Calculated properties

crystal; symmetry; theory; remark; theoretical band gap [eV]; experimental value
tetragonal Na₂CaTiO₄; I4̄2m, tetragonal; hybrid DFT (HSE06); -; 5.34; -
tetragonal CaBiO₂I; I4mm, tetragonal; DD-r²SCANH with spin-orbit coupling; -; 3.13; -
orthorhombic CsCu₂S₂; Pnnm, orthorhombic; rev-vdW-DF2; -; 0.00; -
trigonal Ge₂Te₃I₄; P3̄m1, trigonal; hybrid DFT (HSE06); -; 0.81; -
orthorhombic BiSCl (bismuth sulfochloride); Pnma, orthorhombic; hybrid DFT (HSE06); -; 2.22; band gap 1.9 eV (powder)
tetragonal PrSbTe; P4/nmm, tetragonal; r²SCAN+rVV10; 4f levels left out; 0.00; -
tetragonal InAlS₂; I4̄2d, tetragonal; hybrid DFT (HSE06); -; 2.31; -
Sr2Sb2O2Se3; C2/m; hybrid DFT (HSE06); -; 1.11; Sr2Sb2O2Se3 (P21/c): band gap 1.72 eV (powder, diffuse reflectance)
trigonal CaMgZnN₂; P3̄m1, trigonal; hybrid DFT (HSE06); -; 2.41; CaMgZnN2 (alloy, P-3m1): band gap 2.45 eV (300 K, band-to-band photoluminescence peak)
hexagonal lanthanum oxysulfide; -; DD-r²SCANH with spin-orbit coupling; -; 4.68; -
rhombohedral Cs₂RbAu₃P₂; R3̄m, rhombohedral; HSE06 with spin-orbit coupling; -; 1.78; -
orthorhombic MgTlSb; Pnma, orthorhombic; hybrid DFT (HSE06); -; 0.60; -
tetragonal NaLiMg₂As₂; P4̄m2, tetragonal; DD-r²SCANH with spin-orbit coupling; -; 2.40; -
orthorhombic TaO₂I; Cmcm, orthorhombic; hybrid DFT (HSE06); -; 1.53; -
cubic perovskite thallium cadmium fluoride; -; hybrid DFT (HSE06); -; 5.50; -
orthorhombic MoO₂Cl₂·H₂O; Pmn2₁, orthorhombic; hybrid DFT (HSE06); -; 3.49; -